How well do first-principles methods describe antiperovskite ZnCo3N?

Lattice constant a. Calculations give 3.721 Å with r²SCAN and 3.743 Å with GGA-PBE. Experiment gives 3.764 Å.